DFT results

Crystal	Space group	Case	Functional	Remark	Ionization potential [eV]	measured
orthorhombic GeAsSe	No. 52	freestanding sheet, N = 3 layers	PBEsol+D3(BJ)	-	5.6	-
InN	F-43m	(110) surface, 7.1 Å film	LDA	-	5.6	-
trigonal GaInSe2	No. 164	freestanding sheet, 1L	PBE+D3(BJ)	doubtful	6.0	-
rock-salt KCl	Fm-3m	(001) surface, 15.6 Å film	LDA	-	6.4	KCl (Fm-3m): ionisation energy = 8.6 eV (slow-electron absorption)
w-BN(10-10)	-	8.8 Å thick layer	PBEsol	-	6.4	-
GeTe	-	(10-10) thin film, slab thickness of about 7 Å	r²SCAN+SOC	-	4.4	-
B1 AgCl(001)	-	11.2 Å thick layer	PBE	-	5.6	AgCl (Fm-3m): ionisation energy = 7.55 eV (UPS)
Si2GeP3	-	sheet	r2SCAN	doubtful: the result may have an error that comes from the set-up or the analysis	6.0	-
InGaAlAs3	P3m1	(11-20) surface, 6.2 Å film	r2SCAN	-	5.4	-
2H-ZnS(11-20)	-	5.8 Å thick layer	r²SCAN+rVV10	-	6.5	ZnS (phase not stated): ionisation energy = 7.5 eV
In2TeS	-	freestanding sheet	r2SCAN	doubtful	5.9	-
alpha-SnO	P4/nmm	sheet, 2 layers	LDA	-	4.8	SnO (P4/nmm): ionisation energy = 4.65 eV (film, p-type, measured in air, photoelectron spectroscopy in air)
orthorhombic CrOCl	No. 59	freestanding sheet, 1L	HSEsol	-	7.6	-
GeSi3	R3m	(11-20) surface, 3.9 Å film, hydrogen-capped	r2SCAN	-	5.2	-
hexagonal InTe	No. 187	freestanding sheet, N = 3 layers	PBE+D3(BJ)	-	4.8	-
orthorhombic Al2GaPAs2(010)	No. 44	12.0 Å thick layer	LAK	-	5.6	-